First-principles data

- K2Pt3HfS6 (R-3m): optB86b-vdW volume 22.5 Å³/atom
- Hf2ZnGe2As2 (P-4m2), (103) surface: r2SCAN surface energy 1.11 J/m2
- Si29C31 (Cm): r2SCAN bulk modulus 230 GPa
- TlSe-type TlInS2: r2SCAN electronic permittivity by r2SCAN 7.15 [experimental value: TlInS2 (C2/c): electronic permittivity = 6.55 (in the basal plane, 300 K, Wemple-DiDomenico fit to the visible and near-infrared index)]
- Cu2AuVSe4 (P31): r2SCAN density 6.14 g/cm³, energy above competing phases 38 meV/atom, cohesive energy 3.73 eV/atom
- GeAsSe (P-3m1): r2SCAN+rVV10 density 5.50 g/cm³, cohesive energy 3.43 eV/atom, states at Fermi level 0.029 per eV per atom [experimental value: GeAsSe (Pnna): density = 5.03 g/cm³ (X-ray density, X-ray diffraction)]
- Ti3AlO (Pm-3m): r2SCAN (remark: the magnetic order is undecided) largest atomic moment 0.28 μB, magnetisation 0.24 T, size of the spin polarisation at Fermi level 31 %, lead of parallel spins over the best other order 2.2 meV per magnetic atom
- CoNiBe3 (I4mm): r2SCAN theoretical band gap 0.00 eV
- MgZnSi2P4 (P222_1): r2SCAN+rVV10 volume 19.8 Å³/atom
- AgIrS2 (R3m): HSE06 electronic permittivity 9.86, lowest optical vibration at Γ -12 cm⁻¹, highest vibration at Γ, with the longitudinal shift 401 cm⁻¹
- Cu3Sn2Sb (P6_3/mmc), (10-13) face: r2SCAN+rVV10 work function 4.45 eV
- CuV2O6 (Pbcn): PBEsol volume 9.7 Å³/atom
- CuIn2S4 (Fd-3m): r2SCAN resistivity at 300 K 42.9 μΩ cm
- ScZrN (P-6m2): r2SCAN volume 15.9 Å³/atom
- YScZrB6 (P6mm), (10-13) face: r2SCAN surface energy 2.38 J/m2
- CoBO3 (R-3c): r2SCAN formation energy -1.89 eV/atom
- CuTiF6 (P2/c): r2SCAN+U+rVV10 theoretical band gap 2.89 eV
- L12 Mg3Sn: r2SCAN shear modulus 28 GPa, Young's modulus 71 GPa
- Zr5Cu4 (I4/mmm): r2SCAN formation energy -0.11 eV/atom
- CsPb2I5 (Cmmm): r2SCAN electronic permittivity 5.82
- InGa4AlN6 (Pmm2), temperature: 300, bands: hse06, carriers: holes, doping: 19: phonons at Γ and the response to a field (r2SCAN) static permittivity, as AMSET was given it 10.1, polar phonon's effective energy 86 meV
- KNa4Ca4V4O16F (I-4): r2SCAN density 3.15 g/cm³, energy above competing phases 5 meV/atom, cohesive energy 5.47 eV/atom
- WTe5 (Cmcm), (0 4 1) face: r2SCAN+rVV10 surface energy 0.16 J/m2
- Mg2VN2 (P-3m1): r2SCAN volume 11.7 Å³/atom
- BeRh2O4 (Fd-3m): r2SCAN shear modulus 105 GPa, Young's modulus 272 GPa
- orthorhombic-I ZrO2 (Pbca): r2SCAN lattice thermal conductivity in its best direction at 300 K by the Boltzmann equation in r2SCAN 11.77 W/(m K)
- PbTiTeO6 (Pna2_1), temperature: 300: r2SCAN lattice thermal conductivity along c at 300 K by the Boltzmann equation in r2SCAN 3.71 W/(m K)
- TiAuGa (R3m): r2SCAN magnetic moment 0.00 μB/atom
- ZrNb2C3 (Immm): r2SCAN magnetic moment 0.00 μB/atom
- Hg2AsF6 (I4/mmm): r2SCAN+rVV10 magnetic moment 0.00 μB/atom
- FeTaTe3 (P2_1/m): Boltzmann equation in r2SCAN+rVV10 (remark: without scattering by spins) ratio of the best direction's lattice thermal conductivity to the worst's at 300 K by the Boltzmann equation in r2SCAN 7.24, lattice thermal conductivity in r2SCAN with dispersion forces at 300 K in the worst direction 1.03 W/(m K), mean lattice thermal conductivity at 300 K by the Boltzmann equation in r2SCAN 4.39 W/(m K)
- W12Si23Bi4As (P4/nmm), gap: HSE06, wavelength: 365, period: 100, width: 30, height: 150: r2SCAN, with independent particles film's refractive index n at 365 nm 3.87, film's extinction coefficient k at 365 nm 2.38